We ran DFT (PBEsol) on RuSi (F-43m) and found that its enthalpy of formation is 0.39 eV per atom. In the lab, RuSi (phase not stated) shows a formation enthalpy of -84.5 kJ/mol, or -0.438 eV/atom (298 K). When iron (Fm$\bar{3}$m, no. 225) is calculated with DFT (PBEsol), the density ρ is 9.375 g/cc, the avg. NN distance r$_{NN}$ is 2.410 angstrom, the cell parameter a is 3.408 angstrom and the average distance from the Fe site to its 12 nearest neighbors is 2.410 angstrom. Measurements on Fe (Fm-3m) find a = 3.591 Å (γ, fcc, 295 K). Measurements on Fe (α (bcc), Im-3m) find a density of 7.86 g/cm³. We ran vdW-DF-C09 on ordered SnS$_{0.2}$Te$_{0.8}$ (I4/mmm, no. 139) and found that its volume is 30.5 A^3/atom. When ordered Mg$_{0.5}$Cd$_{0.5}$S (P3m1, no. 156) (+1.5% uniaxial strain along [11-20]) is calculated with BLYP, the strain energy is 0.913 meV per atom and the uniaxial stress (tension positive) is 0.780 GPa. When fluorite-type ScH2 (Fm-3m) (+2% biaxial strain in the (001) plane) is calculated with r2SCAN meta-GGA, the density ρ is 2.798 g/cc, the avg. NN distance r$_{NN}$ is 2.085 angstrom, the shortest H nearest-neighbour distance is 2.085 angstrom, the distance from hydrogen to the furthest atom in its first coordination sphere is 2.085 angstrom and the ε$_{zz}$ (z normal to the (001) plane) is -1.325 %. When unstrained ScH2 (CaF2 type, Fm-3m) is measured, the density is 2.851 g/cm³ (298 K). We ran DFT-LDA on MoN$_{2}$Ti (P$\bar{3}$m1, no. 164) and found that its lowest optical-branch frequency at the BZ center (negative for an imaginary mode) is 240.4 cm-1. When ordered CdSe$_{0.5}$Te$_{0.5}$ (P3m1, no. 156) is calculated with PBE+D3+U (remark: without LO-TO splitting), the highest-frequency Γ mode without LO–TO splitting is 175 cm-1. When ordered GeS$_{0.5}$Se$_{0.5}$ (Amm2, no. 38) is calculated with HSE06@PBE, the theoretical E$_{g}$ is 1.16 eV. When GeS0.5Se0.5 (alloy, Pnma) is measured, the band gap is 1.38 eV (polarised absorption and photoreflectance).